DFT results

According to r²SCAN, OsIrSiP₇ (space group #7) has a V/N of 15.7 Å^3/atom.
According to r²SCAN, La2(O2)3 (space group R-3c) has a V/N of 13.9 Å^3/atom.
At the r²SCAN level, W₈OsSi₁₈ (space group #139) shows a V/N of 13.4 Å^3/atom.
According to r2SCAN+rVV10, Na2Al2Si2Te2Se5S (space group P-1) has a V/N of 27.9 Å^3/atom.
According to r²SCAN, NaTi₆O₁₂ (space group #12) (no spin) has a V/N of 12.0 Å^3/atom.
According to r2SCAN+rVV10, Pb₂₁RhV₆O₂₈(PO₄)₇ (space group #146) has a V/N of 14.2 Å^3/atom.
At the r²SCAN level, CaLaPd₂Sb (space group #44) shows a V/N of 23.5 Å^3/atom.
At the r2SCAN+rVV10 level, NaLu₂AgO₄ (space group #164) shows a V/N of 14.2 Å^3/atom.
At the r²SCAN level, SrCu₂GeSe₄ (space group #152) shows a V/N of 24.1 Å^3/atom.
At the r2SCAN+U level, NaCuO2 (space group Pnnm) shows a V/N of 11.2 Å^3/atom. Experimentally, NaCuO2 (C2/m) has a volume of 11.44 Å³/atom (diffraction).
According to r²SCAN, MgP₂ (space group #33) has a V/N of 23.1 Å^3/atom.
According to r²SCAN, La₃₂O₃₁Se₈S₁₆F (space group #25) has a V/N of 20.5 Å^3/atom.
According to HSE06, germanium disulfide (space group #142) has a V/N of 26.8 Å^3/atom. Experimentally, GeS2 (I-42d) has a volume of 22.88 Å³/atom (diffraction).
According to r²SCAN, PdTlPb (space group Fmmm) has a V/N of 23.1 Å^3/atom.
According to PBEsol, YTi5Pt5AuGe6 (space group Pmm2) has a V/N of 18.1 Å^3/atom.
According to r2SCAN+U, vanadium pentoxide (space group #44) has a V/N of 12.8 Å^3/atom. Measurements on V2O5 (Pmmn) find a volume of 12.65 Å³/atom (diffraction).